RbLiCrO4 (P63): calculated and measured properties

### Lattice constant a
| source | value | notes |
|---|---|---|
| r²SCAN | 5.363 Å | calculated |
| HSE | 5.418 Å | calculated |
| measured | 5.463 Å | diffraction |
| measured | 5.471 Å | diffraction |

### Volume
| source | value | notes |
|---|---|---|
| TPSS | 17.1 Å³/atom | calculated |
| PET-OMat-S (machine-learned potential) | 17.24 Å³/atom | calculated |
| r²SCAN | 16.36 Å³/atom | calculated |
| GGA-PBEsol | 16.29 Å³/atom | calculated |
| r²SCAN+rVV10 | 15.96 Å³/atom | calculated |
| GGA-PBE | 17.29 Å³/atom | calculated |
| AM05 | 17.01 Å³/atom | calculated |
| B1WC | 16.25 Å³/atom | calculated |
| HSE | 16.72 Å³/atom | calculated |
| measured | 16.89 Å³/atom | diffraction |
| measured | 16.92 Å³/atom | diffraction |

### Lattice constant c
| source | value | notes |
|---|---|---|
| HSE | 9.205 Å | calculated |
| r²SCAN | 9.196 Å | calculated |
| measured | 9.14 Å | diffraction |
| measured | 9.147 Å | diffraction |